{"formula": "copper gallium selenide CuGa5Se8", "sg": "F-43m, no. 216", "xc": "SevenNet-l3i5 (machine-learned potential)", "elastic constant C11 [GPa]": 50.39, "elastic constant C12 [GPa]": 65.47, "elastic constant C44 [GPa]": 34.07}
{"formula": "silver zinc gallium arsenide AgZnGaAs2", "sg": "P2/m, no. 10", "xc": "PBE", "calculated band gap [eV]": 0.00}
{"formula": "hafnium titanium tantalum nitride Hf2Ti2TaN5", "sg": "R3m, no. 160", "xc": "LDA", "volume [Å³/atom]": 10.2}
{"formula": "SnMn6GeC2", "sg": "P4/mmm, no. 123", "xc": "PBE", "magnetic moment [μB/atom]": 0.58, "measured": "MnSn0.166667Ge0.166667C0.333333 (alloy, Pm-3m): saturation moment per atom 0.144 μB (1.8 K, isothermal magnetization M(H))"}
{"formula": "Pb2HfZrO6", "sg": "Fm-3m", "xc": "rSCAN", "hole mass (harmonic mean over directions) [m_e]": 0.493}
{"formula": "scandium zinc tin oxide Sc2ZnSnO6", "sg": "P-6m2, no. 187", "xc": "SCAN", "calculated band gap [eV]": 0.59}
{"formula": "Ge2SSe", "sg": "Pmn21", "case": "-1.5% biaxial strain in the (010) plane, other dimensions held", "xc": "rev-vdW-DF2", "mean distance to the nearest neighbour [Å]": 2.508, "shortest distance from S to its first shell of neighbours [Å]": 2.447, "longest distance from S to its first shell of neighbours [Å]": 2.477}
{"formula": "intermetallic FeCoNi2", "sg": "Pmm2, no. 25", "case": "-2.4% (100) biaxial strain", "xc": "PBEsol", "calculated band gap [eV]": 0.00}